Simulation summary

| formula | space group | system | method | remark | atomic volume [Å3/atom] | measured |
|---|---|---|---|---|---|---|
| CaPb$_2$SbBr$_2$Cl | P4/mmm, No. 123 | - | r²SCAN | - | 34.2 | - |
| In$_2$CuAuSe$_4$ | I$\bar{4}$, No. 82 | - | BEEF-vdW | - | 27.7 | - |
| AgScTe$_2$ | R3m, No. 160 | - | MACE-MPA-0 (machine-learned potential) | - | 29.8 | - |
| HgZnTe2 | I-42d | at 1.5 GPa | Stillinger-Weber (force field) | - | 30.0 | - |
| HfS3 | P21/m | - | r2SCAN+rVV10 | - | 20.3 | - |
| PbNa$_2$GeSe$_4$ | Cm, No. 8 | - | SevenNet-l3i5 (machine-learned potential) | - | 26.7 | - |
| Sc2O2S | P-3m1 | - | LAK | - | 13.9 | Sc2O2S (P63/mmc): volume 13.43 Å³/atom (diffraction) |
| KTO (KTaO$_3$) | Cmmm, No. 65 | - | r²SCAN | - | 13.4 | KTaO3 (Pm-3m): volume 12.69 Å³/atom (298 K, diffraction) |
| Rb$_3$Br$_2$Cl | Cmcm, No. 63 | - | r²SCAN | - | 39.7 | - |
| InGa3Al2Sb6 | C222 | - | PET-OMAD-S+D3(BJ) (machine-learned potential) | - | 28.6 | - |
| ordered In$_{0.25}$Ga$_{0.75}$P$_{0.25}$As$_{0.75}$ | P3m1, No. 156 | - | r²SCAN | - | 23.5 | - |
| TaHfTiGe$_6$ | P2, No. 3 | under 3 GPa | HSE | - | 16.0 | - |
| fcc gold | - | - | GAM | - | 18.8 | volume 16.88 Å³/atom (293 K, diffraction) |
| ordered LiBa$_{0.5}$Ca$_{0.5}$Sb | P$\bar{3}$m1, No. 164 | - | GGA-PBEsol | doubtful: it relaxed to a cell whose proportions differ from the given one's by over 8% | 26.9 | - |
| Pd$_2$W | Immm, No. 71 | - | AM05 | - | 14.4 | - |
| AgTlSnF6 | P312 | - | optB88-vdW | - | 19.5 | - |
| SnCd$_3$Se$_4$ | I$\bar{4}$2m, No. 121 | -2% [100] uniaxial strain | r2SCAN+D3(BJ) | - | 30.6 | - |
| SnAg$_2$Se$_3$ | Imm2, No. 44 | - | DFT-LDA | - | 26.1 | - |
| NiCu$_2$SiSe$_2$Te$_2$ | C2, No. 5 | - | PET-OMat-S (machine-learned potential) | - | 23.0 | - |
| SnGaTi$_2$ | I$\bar{4}$m2, No. 119 | - | HSE | - | 17.4 | - |
| K$_4$H$_2$ClBr | P2/m, No. 10 | under 4 GPa | GGA-PBEsol | - | 23.0 | - |
| rhombohedral Ca3SiO5 | R3m | - | PET-MAD-S 1.6+D3(BJ) (machine-learned potential) | - | 13.5 | volume 13.10 Å³/atom (diffraction) |
| ordered ZnSnAs$_{1.5}$Sb$_{0.5}$ | C2, No. 5 | (001) in-plane biaxial strain of -0.8% | GGA-PBEsol | - | 26.2 | - |
| In$_2$TlNaCl$_4$ | P2/m, No. 10 | - | r²SCAN | - | 30.3 | - |
| MoCu3 | Pmm2 | - | PET-OMAD-S (machine-learned potential) | - | 12.5 | - |
| ZrPbK$_2$Te$_4$ | P2/m, No. 10 | - | TPSSh | - | 35.7 | - |
| NaMgN | Ama2, No. 40 | - | AM05 | - | 17.3 | - |
| IrTiSr | P4/nmm, No. 129 | - | SCAN | - | 24.6 | - |
| ordered Cs$_{0.75}$Rb$_{0.25}$PbBr$_3$ | Pm, No. 6 | - | GGA-PBEsol | - | 36.2 | - |
| Ti$_4$BN$_3$ | Pm$\bar{3}$m, No. 221 | - | DFT-LDA | - | 9.5 | - |
| MnCd$_2$ICl$_5$ | Cm, No. 8 | - | rVV10 | - | 26.7 | - |
| TiSi$_4$C$_5$ | I$\bar{4}$, No. 82 | - | GFN1-xTB (tight binding) | - | 11.3 | - |